DFT results

According to DFT (r2SCAN), CaCu6Ge2 [P4/mmm] has a formation energy from the elements of -0.2 eV atom⁻¹.
At the DFT (r2SCAN) level, orthorhombic Zr₂BN [Cmcm] shows a formation energy from the elements of -1.4 eV atom⁻¹.
According to DFT (r2SCAN), monoclinic IrK₃Rb₂O₆ [C2/m] has a formation energy from the elements of -1.3 eV atom⁻¹.
According to DFT (r2SCAN), cubic Rh₄Mn₃Zr [Im3̄m] has a formation energy from the elements of -0.6 eV atom⁻¹.
At the DFT (r2SCAN) level, cubic Pd₃Sb₂S₂ [I2₁3] shows a formation energy from the elements of -0.4 eV atom⁻¹.
According to DFT (r2SCAN), orthorhombic RuBa₂RbO₅ [Immm] has a formation energy from the elements of -2.1 eV atom⁻¹.
At the DFT (r2SCAN) level, monoclinic Sn₂Ga₂Au₅ [C2/m] shows a formation energy from the elements of -0.1 eV atom⁻¹.
At the r2SCAN+rVV10 level, monoclinic Sn₂AgLaTe₄ [P2/m] shows a formation energy from the elements of -0.7 eV atom⁻¹.
At the DFT (r2SCAN) level, orthorhombic In₇Ag₅Ca [Imm2] shows a formation energy from the elements of -0.2 eV atom⁻¹.
At the r2SCAN+U level, triclinic Cr₂InMnO₆ [P1] shows a formation energy from the elements of -2.1 eV atom⁻¹.
According to DFT (r2SCAN), TaNbVRu [P4mm] has a formation energy from the elements of -0.3 eV atom⁻¹.
According to DFT (r2SCAN), rhombohedral GaZn₁₆Mg₂ [R3m] has a formation energy from the elements of 0.0 eV atom⁻¹.
At the DFT (r2SCAN) level, orthorhombic PdNi₃Zr₄ [Pmm2] shows a formation energy from the elements of -0.5 eV atom⁻¹.
At the DFT (r2SCAN) level, monoclinic Tm₂DyRb₃O₆ [C2/m] shows a formation energy from the elements of -3.0 eV atom⁻¹.
At the DFT (r2SCAN) level, orthorhombic Zn₂La₂O₅ [Pnma] shows a formation energy from the elements of -2.7 eV atom⁻¹.
According to r2SCAN+rVV10, orthorhombic NiCeRbS₃ [Cmcm] has a formation energy from the elements of -1.6 eV atom⁻¹.
At the DFT (r2SCAN) level, orthorhombic RuCo₃Y₃ [Cmcm] shows a formation energy from the elements of -0.2 eV atom⁻¹.
At the r2SCAN+rVV10 level, hexagonal TaRbTe₃ [P6₃/mmc] shows a formation energy from the elements of -0.7 eV atom⁻¹.
According to r2SCAN+rVV10, RbPd2Te3 [R-3m] has a formation energy from the elements of -0.6 eV atom⁻¹.
At the DFT (r2SCAN) level, orthorhombic Sn₂Pt₂TaY [Pmn2₁] shows a formation energy from the elements of -0.9 eV atom⁻¹.
According to DFT (r2SCAN), hexagonal Al₃Pd₂Zr [P6/mmm] has a formation energy from the elements of -0.8 eV atom⁻¹.
According to DFT (r2SCAN), tetragonal Zn₃Pd₄Sr₂Ge [P4̄m2] has a formation energy from the elements of -0.6 eV atom⁻¹.
According to DFT (r2SCAN), tetragonal In₂Rh₃Zr [P4/mmm] has a formation energy from the elements of -0.7 eV atom⁻¹.
At the r2SCAN+rVV10 level, Cs2Hg2UBr6 [C2/m] shows a formation energy from the elements of -1.4 eV atom⁻¹.
At the DFT (r2SCAN) level, Ca2BiF2 [I4/mmm] shows a formation energy from the elements of -2.9 eV atom⁻¹.
According to r2SCAN+rVV10, triclinic C₆H₁₅ClN₄O₂ [P1] has a formation energy from the elements of -0.4 eV atom⁻¹.
At the DFT (r2SCAN) level, monoclinic IrRhTi₂As₂ [Pm] shows a formation energy from the elements of -1.0 eV atom⁻¹.
At the DFT (r2SCAN) level, tetragonal Sn₈CoCa₂ [P4/mmm] shows a formation energy from the elements of -0.2 eV atom⁻¹.
According to r2SCAN+rVV10, monoclinic Tm₂NdNa₃Te₆ [C2/m] has a formation energy from the elements of -1.6 eV atom⁻¹.
At the DFT (r2SCAN) level, tetragonal AuFe₂Y₅ [I4/mcm] shows a formation energy from the elements of -0.2 eV atom⁻¹.
According to r2SCAN+rVV10, orthorhombic HgH₂SCl₂ [Cmc2₁] has a formation energy from the elements of -0.5 eV atom⁻¹.
Experiment gives Cs2PuCl6 (P-3m1) a formation enthalpy of -1950 kJ/mol (298 K, solution calorimetry in aqueous acid). At the r2SCAN+U level, Cs2PuCl6 [Fm-3m] shows a formation energy from the elements of -2.3 eV atom⁻¹.